Computed values

hexagonal SZn (+3% uniaxial strain parallel to [1-100]) was studied in GLLB-SC, where its electron band mass equals 0.19 m₀. As measured, unstrained SZn (P63mc) has an electron mass of 0.28 m_e (experimental value quoted from Madelung's 1992 compilation).
Within DFT-PBE, K2NaAlF6 [Fm-3m] (+1% biaxial strain in the (111) plane) is found to have a total energy per atom referenced to zero strain of 0.822 meV atom⁻¹ and an average in-plane normal stress (+ tensile, − compressive) of 0.850 GPa.
Within DFT (LDA), cubic HgSnZn2 [No. 216] (at the lattice parameters of HgZn2Pb) is found to have a calculated energy band gap of 0.00 eV.
monoclinic ordered MnSe0.5Te0.5 [No. 10] was studied in WC, where its maximum local spin moment equals 4.289 Bohr magnetons.
Within DFT-PBE, tetragonal Al2NbO8Ta [No. 82] is found to have a formation energy from the elements of -2.82 eV/atom.
Within LAK, monoclinic CGeSiSn [No. 6] ((010)-plane biaxial strain: -1.5%, cell clamped out of plane) is found to have a N(E) within ~0.2 eV of EF of 0.286 states/eV per atom.
tetragonal BrNPt2 [No. 115] was studied in PET-OMAD-S (machine-learned potential) (remark: without LO-TO splitting), where its highest-frequency Γ mode without LO–TO splitting equals 717 cm-1.
tetragonal NbO4Sc [No. 115] was studied in DFT (LDA), where its harmonic average of the effective mass of holes over crystal directions equals 1.391 m₀.
Within DFT-PBE, trigonal CdMnSSe [No. 156] (ferromagnetic (10-10) sheets with alternating magnetization) is found to have a ρ of 4.535 g/cc and a mean nearest-neighbour (NN) spacing of 2.465 Å.
NiAs-type AsTi (+0.8% biaxial strain parallel to (0001)) was studied in DFT-PBEsol (remark: without LO-TO splitting), where its highest-frequency Γ mode without LO–TO splitting equals 278 cm-1.
tetragonal O6PbSn2Sr [No. 123] was studied in SevenNet-0 (machine-learned potential), where its second-order elastic constant C44 equals 70.30 GPa, its VRH Poisson's ratio equals 0.269, its longitudinal sound velocity vl (polycrystalline) equals 5.779 km/s, its speed of sound (shear waves, polycrystal) equals 3.249 km/s and its elastic-constant Debye temperature TD equals 447.0 K.
YLuSi2O7 [C2] (at 1.5 GPa) was studied in DFT-PBEsol (remark: without LO-TO splitting), where its highest-frequency Γ mode without LO–TO splitting equals 1079 cm-1.
Within DFT-PBEsol, NaFeSn2O6 [C2/c] (-1.6% biaxial strain in the (001) plane) (remark: not the ground state) is found to have a calculated energy band gap of 0.45 eV.
monoclinic ordered Sc0.5In0.5N [No. 12] (sheared by +1.12% between the [100] and [010] axes) was studied in DFT-PBEsol, where its total energy per atom referenced to zero strain equals 0.473 meV atom⁻¹ and its shear stress equals 1.134 GPa.
Within DFT (LDA), Bi2NbTe3 [P-3m1] (remark: doubtful) is found to have a N(E) within ~0.2 eV of EF of 1.026 states/eV per atom.
Within MACE-MPA-0 (machine-learned potential), orthorhombic ordered In0.75Ga0.25P [No. 25] (at the lattice parameters of In3GaAs4) is found to have a K0 of 40 GPa.
Within MACE-MPA-0 (machine-learned potential), tetragonal MoO6Re [No. 128] (remark: doubtful: the cells may differ in a second way, such as a distortion that only some of them made, so their differences needn't come from the stated change) is found to have a mean atomic volume of 14.0 Å^3/atom.
Within MACE-MPA-0 (machine-learned potential), trigonal C2SiZr [No. 156] is found to have a softest optical mode frequency at q = 0 (negative if unstable) of -55.82 cm-1.
Within SevenNet-0 (machine-learned potential), rhombohedral BaCl2F2Pb [No. 166] is found to have a formation energy from the elements of -2.34 eV/atom.
TiNi [R-3m] (at 9 GPa) was studied in TPSS, where its N(E) within ~0.2 eV of EF equals 1.151 states/eV per atom, its avg. Fermi velocity vF equals 3.059 10⁵ m/s and its enthalpy relative to the CsCl-type phase equals 267.1 meV atom⁻¹.
Within DFT (LDA), hexagonal NbP [No. 187] (remark: doubtful: it includes the strain energy of another functional's geometry) is found to have a formation energy from the elements of -1.09 eV/atom.
tetragonal ordered Sn0.2Si0.8C [No. 119] (+3% biaxial strain parallel to (100)) was studied in DFT-PBEsol, where its unit-cell parameter c equals 23.22 Å, its ρ equals 4.057 g/cc, its mean nearest-neighbour (NN) spacing equals 1.945 Å, its shortest Sn–neighbor distance in the first coordination shell equals 2.148 Å, its distance from Sn to its farthest first-shell neighbor equals 2.163 Å and its strain component in the direction normal to (100) equals -0.889 %.
Within DFT-PBE, tetragonal O6PbSrZr2 [No. 123] is found to have an energy relative to the Amm2 phase of 21.59 meV atom⁻¹.
Within PET-MAD-S 1.6+D3(BJ) (machine-learned potential), hexagonal AlB5N6 [No. 189] (+1.5% uniaxial strain parallel to [1-100]) is found to have a mean atomic volume of 9.6 Å^3/atom.
monoclinic GeHfSi7Ti7 [No. 6] (P = 1.5 GPa) was studied in DFT-PBEsol, where its N(E) within ~0.4 eV of EF equals 0.385 states/eV per atom.
Sc2InGaSe6 [P-6m2] was studied in MACE-MPA-0 (machine-learned potential), where its formation energy from the elements equals -0.94 eV/atom.
trigonal Ga9Lu2Sc [No. 164] was studied in DFT-PBE, where its formation energy from the elements equals -0.47 eV/atom.
Within PET-MAD-S 1.6 (machine-learned potential), cubic CsF6GeNa [No. 216] is found to have a K0 of 29 GPa.
A sheet of TaSe2 was studied in DFT-PBE, where its electron work function equals 5.39 eV.
Within SevenNet-0 (machine-learned potential), Ir5Co3Al8 [Amm2] (+2% biaxial strain in the (100) plane) is found to have a total energy per atom referenced to zero strain of 4.910 meV atom⁻¹ and an average in-plane normal stress (+ tensile, − compressive) of 3.252 GPa.
Within DFT-PBE, a sheet of GeS is found to have a softest optical mode frequency at q = 0 (negative if unstable) of 86.49 cm-1.
Within CHGNet 0.3.0 (machine-learned potential), orthorhombic BaF4Zn [No. 36] (+0.5% uniaxial strain parallel to [100]) is found to have a mean atomic volume of 15.8 Å^3/atom. Experiment gives unstrained BaF4Zn (Cmc21) a volume of 14.85 Å³/atom (295 K, diffraction).